formula; symmetry; case; theory; remark; result; lab value
trigonal Ca2RaAs2; No. 164; (11-20) facet, 4.9 Å thick film; HSE06; -; calculated smallest direct gap 1.674 eV; -
CsHSe; -; (100) film, about 10 Å thick (on the ordered crystal's own axes), with Na for the outermost Cs; HSE06; -; calculated smallest direct gap 3.469 eV; -
rhombohedral NiRhTi2Sb2; No. 160; (11-20) facet, 8.4 Å thick film; HSE06; doubtful; calculated smallest direct gap 0.428 eV; -
monoclinic ordered WSSe0.5Te0.5; No. 8; 2D slab, 2 monolayers; r2SCAN; -; calculated smallest direct gap 1.020 eV; -
triclinic CuY3O6; No. 2; (110) facet, 11.5 Å thick film; HSE06; -; calculated smallest direct gap 2.274 eV; -
tetragonal CuTlS; No. 129; -; evGW0@r2SCAN; -; calculated smallest direct gap 1.024 eV; -
orthorhombic ordered In0.5Ga0.5Se; No. 51; 2D slab, 2 monolayers; HSE12s; -; calculated smallest direct gap 2.152 eV; -
rhombohedral RbCsO; No. 160; (11-20) facet, 10.3 Å thick film; MGGAC; -; calculated smallest direct gap 1.160 eV; -
monoclinic Sb6Se2Te7; No. 8; -; HSEsol; -; "calculated smallest direct gap 0.353 eV; hole mass (harmonic mean over directions) 0.131 m_e"; -
Pb3CdSeTe3; Cm; -; HSE06; -; "calculated smallest direct gap 1.244 eV; hole mass (harmonic mean over directions) 0.269 m_e"; -
RbNaS; P4/nmm; (100) surface, 4.7 Å film; sX-LDA; -; calculated smallest direct gap 1.956 eV; -
perovskite calcium metaplumbate; -; (100) facet, 5.9 Å thick film; r2SCAN+rVV10; -; calculated smallest direct gap 1.397 eV; -
monoclinic ZnRbI3; No. 12; (001) facet, 17.5 Å thick film; LDA; -; calculated smallest direct gap 3.229 eV; -
Ba2V2O7; C2/m; -; HSE06; -; calculated smallest direct gap 5.160 eV; Ba2V2O7 (P-1): band gap 3.09 eV (powder, UV-visible absorption edge)
monoclinic TlKS; No. 11; (100) facet, 11.1 Å thick film; vdW-DF3-opt1; -; calculated smallest direct gap 1.632 eV; -
orthorhombic InSn2SbTe5; No. 36; 2D slab, 1-layer; HSE12s; -; calculated smallest direct gap 1.271 eV; -
MgCd2ZnO4; C2/m; (010) surface, 7.9 Å film; HISS; -; calculated smallest direct gap 1.911 eV; -
orthorhombic Sb2OS2 (antimony oxysulfide); No. 36; (110) facet, 3.7 Å thick film; HSEsol; -; calculated smallest direct gap 2.407 eV; -
double perovskite CuIrSr2O6; -; (100) facet, 5.3 Å thick film; PBEsol; not the ground state; calculated smallest direct gap 0.220 eV; -
rhombohedral KSnF3 (potassium trifluorostannate(II)); No. 148; (10-11) facet, 21.4 Å thick film; LDA; -; calculated smallest direct gap 3.667 eV; -
monoclinic ordered ZrSe1.5Te0.5; No. 8; 2D slab, 1-layer; r2SCAN+D3(BJ); -; calculated smallest direct gap 0.344 eV; -
tetragonal TaKN2; No. 122; (110) facet, 8.2 Å thick film; HSE06; -; calculated smallest direct gap 1.823 eV; bulk TaKN2 (Pbca): band gap 2.5 eV (powder, diffuse reflectance)
NbSeSI2; P-1; -; optB88-vdW; -; calculated smallest direct gap 1.433 eV; -
NaP (sodium monophosphide); -; (001)-cut slab, approximately 10 Å thick; HSE06; -; calculated smallest direct gap 1.722 eV; -